First-principles data

[PBE] Pt3Ti3GeSi2 (#174), in the Ti3Co3GeSi2 lattice: average nearest-neighbor distance = 2.383 angstrom, mean distance between the platinum site and the 12 closest atoms = 2.652 angstrom
[PET-MAD-S 1.6 (machine-learned potential)] ordered Si0.375Ge0.625 (#6), +2% (010) biaxial strain: mean atomic volume = 22 Å³/atom
[PET-MAD-S 1.6 (machine-learned potential)] pyrite-type palladium diantimonide: mean atomic volume = 23 Å³/atom [experiment: volume = 22.45 Å³/atom (diffraction)]
[PBE] GaSe (gallium(II) selenide), two-dimensional (2D) nanosheet, under an in-plane biaxial strain of +2.4% (remark: without LO-TO splitting): ω_max(Γ) = 290 cm^-1
[PW91] HfO2 (hafnium dioxide) (#137), shear strain of +1.5% between the [001] and [100] directions: calculated E_gap = 4.6 eV [experiment: unstrained HfO2 (monoclinic, P21/c): band gap = 5.7 eV]
[PBE] CrKP2S7 (#5): largest atomic spin magnetic moment = 2.611 μ_B
[mBJ] Cd5MgS3Te3 (#6), +3.6% (001) biaxial strain: calculated minimum direct band gap = 1.730 eV
[r²SCAN] TaNbO5 (Cm): unit-cell edge length a = 12.97 angstrom, b-axis lattice constant = 3.835 angstrom, cell parameter along the c axis = 3.923 angstrom, volumetric mass density = 6.024 g/cm^3, average nearest-neighbor distance = 1.876 angstrom, angle β between the conventional lattice vectors a and c = 90.58 deg
[MACE-MPA-0 (machine-learned potential)] InSc6N7 (#166), +3% (0001) biaxial strain: strain energy = 28.44 meV/atom, half-trace of the in-plane stress tensor (compression negative) = 12.40 GPa
[GFN1-xTB (tight binding)] SiGe (P-3m1) (remark: without LO-TO splitting): ω_max(Γ) = 439 cm^-1 [experiment: Si0.5Ge0.5 (diamond-type random alloy, Fd-3m): highest zone-centre phonon = 490 cm⁻¹ (film, 300 K, Raman scattering)]
[r²SCAN] HfAl2SrO6 (#123): formation enthalpy = -3.2 eV atom⁻¹
[PBE] cubic strontium titanium oxide (#221) (remark: without LO-TO splitting): ω_max(Γ) = 510 cm^-1 [experiment: highest zone-centre phonon = 546 cm⁻¹ (cubic perovskite, earlier experimental reports)]
[r2SCAN+rVV10] Co5Ni (P2/m): D(E) averaged from about 0.2 eV below to about 0.2 eV above E_F = 0.886 states/eV per atom, spin polarization around the Fermi energy = -70.41 %, largest atomic spin magnetic moment = 1.911 μ_B
[PBE] BiPt2 (#129), +1% (100) biaxial strain, out-of-plane dimension fixed: average nearest-neighbor distance = 2.843 angstrom, smallest first-neighbour distance of platinum = 2.801 angstrom, largest Pt–ligand distance in the first coordination shell = 2.995 angstrom
[LDA] Cd3Se2Te (Imm2): calculated E_gap = 0.3 eV
[PBE] Ti2CuAl (Pmmm) (remark: without LO-TO splitting): ω_max(Γ) = 331 cm^-1
[AM05] ZnO (F-43m): mean atomic volume = 12 Å³/atom [experiment: ZnO (P63mc): volume = 11.90 Å³/atom (298 K, diffraction)]
[PBE+U] CoRb2CsF6 (#2): mean atomic volume = 20 Å³/atom
[PBE] olivine LMP, +2.4% (001) biaxial strain: unit-cell edge length a = 10.79 angstrom, b-axis lattice constant = 6.299 angstrom, cell parameter along the c axis = 4.714 angstrom, volumetric mass density = 3.252 g/cm^3, average nearest-neighbor distance = 1.731 angstrom, smallest first-neighbour distance of phosphorus = 1.540 angstrom [experiment: LiMnPO4 (Pnma): a = 10.46, b = 6.1, c = 4.744 Å (diffraction, on the paper's own axes); unstrained LiMnPO4 (lithiophilite, Pnma): density = 3.5 g/cm³]
[SCAN] HfSiO4 (hafnium orthosilicate) (#65): calculated E_gap = 2.4 eV [experiment: HfSiO4 (amorphous): band gap = 6.0 eV]
[r²SCAN] ordered Ga0.4Al0.6As (#160): unit-cell edge length a = 4.013 angstrom, cell parameter along the c axis = 49.12 angstrom, volumetric mass density = 4.327 g/cm^3, average nearest-neighbor distance = 2.456 angstrom
[r²SCAN] WCoYO6 (#163): largest atomic spin magnetic moment = 0.000 μ_B
[PET-OMat-S (machine-learned potential)] Sn2AgAu (#156): formation enthalpy = -0.1 eV atom⁻¹
[PBEsol] Tl2PbSe3 (P-1), on the lattice of Tl2SnSe3: D(E) averaged from about 0.4 eV below to about 0.4 eV above E_F = 0.359 states/eV per atom